DFT results

| Formula | Space group | System | Theory | Remark | Result | experiment |
|---|---|---|---|---|---|---|
| V3AuCu | I4mm | - | PET-OMat-S (machine-learned potential) | - | shear modulus (Hill average) 49.89 GPa; Young's modulus (Hill average) 136.3 GPa; elastic constant C11 234.2 GPa; elastic constant C12 138.3 GPa; elastic constant C13 135.2 GPa; elastic constant C33 239.0 GPa | - |
| AgAl4Si | I41/amd | - | GGA-PBEsol | - | lowest optical phonon at the zone centre (negative if imaginary) 94.78 cm⁻¹; resistivity from phonons at 300 K (in the basal plane) 22.63 μΩ cm; resistivity from phonons at 300 K (along c) 20.45 μΩ cm; electron-phonon coupling constant λ 0.516; electrons' mean free path at 300 K 7.528 nm | - |
| PbSn3Te2Se2 | Cmmm | - | MACE-MPA-0 (machine-learned potential) | doubtful: the cell and its end members may not have kept one structure | energy of mixing from PbSn3Te4 and PbSn3Se4 in the Cmmm structure 34.60 meV/atom | - |
| Cs2PdS2 | Immm | - | r2SCAN+D3(BJ)-ATM | - | lowest optical phonon at the zone centre (negative if imaginary) 47.13 cm⁻¹; mean electronic relative permittivity 5.434; long-wavelength refractive index (mean over directions) 2.331 | - |
| Ba2GaO3Cl | P4/nmm | on the lattice of Ba2ScO3Cl | HSE | - | calculated smallest direct gap 3.206 eV | - |
| Ag3B | P6322 | on the lattice of Pd3B | vdW-DF-cx | - | density of states within about 0.2 eV of the Fermi level 0.187 states/eV per atom | - |
| Zr2NbCo2 | Immm | +3.6% biaxial strain in the (001) plane | GGA-PBEsol | - | density of states within about 0.2 eV of the Fermi level 0.885 states/eV per atom; energy relative to the unstrained cell 35.69 meV/atom; mean in-plane stress, positive in tension 9.366 GPa | - |
| Mn2Co | P-3m1 | - | GGA-PBEsol | doubtful | formation energy 0.0 eV/atom | - |
| TiRh2Zn | P4/mmm | - | HSE | - | volume 14 Å³/atom | - |
| 4H-Ag | - | -2.4% uniaxial strain along [11-20] | HISS | - | volume 18 Å³/atom | unstrained Ag (P63/mmc): volume 18.04 Å³/atom (diffraction) |
| Nb2MoO8 | Cmm2 | - | HSE06+BSE | - | binding energy of the lowest direct exciton 0.604 eV | - |
| Ta3AlC2 | P63/mmc | +0.5% uniaxial strain along [1-100] | HSE | - | density of states within about 0.4 eV of the Fermi level 0.124 states/eV per atom; energy relative to the unstrained cell 0.463 meV/atom; uniaxial stress, positive in tension 2.184 GPa | - |
| RhPtAl2 | Cmmm | on the lattice of RhNiAl2 | GGA-PBEsol | - | density of states within about 0.2 eV of the Fermi level 0.493 states/eV per atom; mean Fermi velocity 5.443 10⁵ m/s; Drude plasma energy (mean over directions) 6.130 eV; resistivity times mean free path, ρλ (mean over directions) 8.594 10⁻¹⁶ Ω m² | - |
| Zr3HfCN3 | P4mm | - | GGA-PBEsol | - | elastic constant C33 576.0 GPa; elastic constant C44 143.9 GPa; Poisson's ratio (Hill average) 0.231; longitudinal speed of sound in a polycrystal 7.494 km/s; transverse speed of sound in a polycrystal 4.431 km/s; elastic Debye temperature 639.5 K | - |
| SrPbFeBiO6 | F-43m | on the lattice of SrPbFeNbO6 | vdW-DF | - | net magnetic moment 0.4 μB/atom | - |
| Y3BiSe4F4 | P3m1 | - | rVV10 | - | formation energy -2.6 eV/atom | - |
| VRuIrPt | Pmmm | on the lattice of VFeIrPt | GGA-PBEsol | - | density of states within about 0.2 eV of the Fermi level 0.572 states/eV per atom; mean Fermi velocity 4.723 10⁵ m/s | - |
| Pb3SeO4I2 | Amm2 | - | SevenNet-0 (machine-learned potential) | - | lowest optical phonon at the zone centre (negative if imaginary) 28.22 cm⁻¹ | - |
| chalcopyrite CuBSe2 | - | - | MACE-MPA-0 (machine-learned potential) | - | volume 18 Å³/atom | - |
| Os2AlInO8 | P-1 | - | r²SCAN | doubtful | formation energy -1.7 eV/atom | - |
| Nb2FeMn | Fm-3m | - | r²SCAN | without LO-TO splitting | highest zone-center phonon frequency 239 cm-1 | - |
| TaNb3Au | Cmmm | - | HSE | - | density of states within about 0.4 eV of the Fermi level 0.757 states/eV per atom; energy of mixing from Ta4Au and Nb4Au in the Fmmm structure -10.11 meV/atom | - |
| rock-salt InN | Fm-3m | +2.25% shear strain between [110] and [001] | MACE-MPA-0 (machine-learned potential) | - | energy relative to the unstrained cell 2.172 meV/atom; shear stress 2.394 GPa | - |
| Ba2SiF8 | C2/m | - | r²SCAN | doubtful | hole mass (harmonic mean over directions) 2.749 m_e | - |
| AgScMnCl6 | P312 | - | r2SCAN+rVV10 | - | net magnetic moment 0.6 μB/atom | - |
| LaBi4AgS8 | R3m | - | r²SCAN | - | volume 29 Å³/atom | - |
| ScRhPt2 | P4/mmm | - | HSE | - | density of states within about 0.2 eV of the Fermi level 0.621 states/eV per atom; mean Fermi velocity 5.289 10⁵ m/s | - |
| Ba2ZrTiS6 | Fm-3m | - | BLYP | without LO-TO splitting | highest zone-center phonon frequency 412 cm-1 | - |
| Al3P2As | Imm2 | +1.5% biaxial strain in the (100) plane | PET-MAD-S 1.6+D3(BJ) (machine-learned potential) | - | volume 21 Å³/atom | - |
| Fe2GaV | Fm-3m | -1.5% biaxial strain in the (001) plane | r²SCAN | - | volume 11 Å³/atom | - |
| CSi3 | P-6m2 | +1.5% biaxial strain in the (0001) plane | MEAM (force field) | - | lowest optical phonon at the zone centre (negative if imaginary) -26.39 cm⁻¹ | - |
| TiNbCu2 | P4/mmm | - | r²SCAN | - | density of states within about 0.2 eV of the Fermi level 0.885 states/eV per atom; mean Fermi velocity 4.354 10⁵ m/s; Drude plasma energy (mean over directions) 6.241 eV; Drude plasma energy (in the basal plane) 6.705 eV; Drude plasma energy (along c) 5.189 eV; resistivity times mean free path, ρλ (mean over directions) 6.595 10⁻¹⁶ Ω m² | - |